First-principles data

Task: estimate the r²SCAN result for Ge1 Li2 O4 Sr1 [P3₁21].
Answer: B0 89 GPa

Task: estimate the r²SCAN result for Cr4 K1 Ni1 S8 [C2/m].
Answer: B0 61 GPa

Q: What does r²SCAN give for Dy15 F11 H4 O15 [Cm]?
A: The B0 is 148 GPa.

Task: estimate the r²SCAN+rVV10 result for Bi2S3 [R-3m].
Answer: B0 35 GPa
Experimentally, Bi2S3 (Pnma) has a bulk modulus of 36.6 GPa (pressure-volume equation of state).

Q: What does r²SCAN+rVV10 give for Hg1 O4 S1 [Pmn2₁]?
A: The B0 is 79 GPa.

Task: estimate the r²SCAN result for K1 Nd1 Te2 [R-3m].
Answer: B0 28 GPa

Task: estimate the r²SCAN+rVV10 result for Ga3 I2 Pb1 Te3 [P3m1].
Answer: B0 22 GPa

Task: estimate the r²SCAN result for NpB6O12 [R-3].
Answer: B0 43 GPa

Task: estimate the r²SCAN+U result for Ba1 F48 V15 [P-1].
Answer: B0 29 GPa

Task: estimate the r²SCAN result for Ir1 Ni2 Pt2 [I4mm].
Answer: B0 254 GPa

Task: estimate the r²SCAN result for Bi4 Mg1 O9 [P2/c].
Answer: B0 91 GPa

Task: estimate the r²SCAN result for Ag2 Ir2 O7 [Fd-3m].
Answer: B0 179 GPa

Task: estimate the r²SCAN+rVV10 result for rock-salt PbSe.
Answer: B0 55 GPa
Experimentally, PbSe (Fm-3m) has a bulk modulus of 54.1 GPa (298 K).

Task: estimate the r²SCAN result for Ca1 Ge2 Ir2 [I4/mmm].
Answer: B0 131 GPa

Task: estimate the GGA-PBEsol result for Hf2 O12 Rb4 Sb1 Sc1 Sn1 [P3m1].
Answer: B0 144 GPa

Task: estimate the r²SCAN result for Au1 Ga1 Mg1 [Pnma].
Answer: B0 88 GPa